Computed values

Q: What does r2SCAN+U give for BaAg2MnV2O8(0001) [P-3, trigonal]?
A: The surface energy is 0.63 J m⁻².

Task: estimate the r2SCAN, with independent particles result for VPd3 [Pm-3m, cubic].
Answer: thin-film extinction coefficient (k) at λ = 365 nm 3.50 and thin-film refractive index (n) at λ = 365 nm 2.42

Task: estimate the r2SCAN's bands fitted to HSE06's (with spin-orbit coupling) result for ordered ZnSe0.75S0.25 [I-42m, tetragonal] (temperature: 600, bands: hse06, carriers: holes, doping: 19).
Answer: input bandgap (HSE06+SOC) 2.56 eV

Q: What does HSE06 with independent particles, at 589 nm give for BaCa2(AsO4)2 [R-3, rhombohedral] (wavelength: 589)?
A: The sub-direct-gap refractive index at 589 nm calculated with the HSE06 hybrid functional is 1.77 and the Δn at 589 nm (HSE06 bands, for hν < direct Eg) is 0.002.

Q: What does r2SCAN, harmonic give for CaCuGa4 [Cmcm, orthorhombic] (element: Ga)?
A: The min. optical phonon freq. at Γ (DFT-r2SCAN, neg. if imag.) is 58 cm^-1, the highest Γ-point phonon frequency without LO-TO splitting (r2SCAN) is 241 cm^-1, the r2SCAN minimum phonon frequency ω_min over cell-doubling modes (< 0 if imaginary) is 39 cm^-1, the largest imaginary phonon frequency (r2SCAN, given as negative, 0 if none) is 0 cm^-1, the maximum phonon energy ħω_max (r²SCAN) is 249 cm^-1 and the average phonon frequency ⟨ω⟩ calculated with r2SCAN is 138 cm^-1.

Q: What does r2SCAN meta-GGA give for Cu4Al [P213, cubic]?
A: The intermediate-to-maximum principal plasma frequency ratio is 1, the solar absorptance of a flat surface is 31 %, the light transmittance τv of a layer of thickness 200 nm under daylight illumination is 0.00 %, the Q_LSP (−ε′/ε″) at 555 nm is 0.58, the R(555 nm) is 64 % and the reflectivity difference ΔR between polarisations at λ = 555 nm is 0 points.

Task: estimate the r2SCANh result for NaNbO3 [R3c].
Answer: calculated direct band gap 4.19 eV, calculated band-gap energy (incl. SOC) 4.16 eV, density 4.58 g/cm3 and energy relative to competing phases -51 meV per atom
In the lab, NaNbO3 (Pbcm) shows a smallest direct gap of 4.45 eV (295 K, spectroscopic ellipsometry) and a band gap of 3.4 eV (photoconductivity). In the lab, NaNbO3 (lueshite, Pbcm) shows a density of 4.575 g/cm³ (X-ray density).

Q: What does r2SCAN meta-GGA give for the (001) surface of MnFe5Al6 [P4/mmm]?
A: The surface energy is 2.34 J m⁻².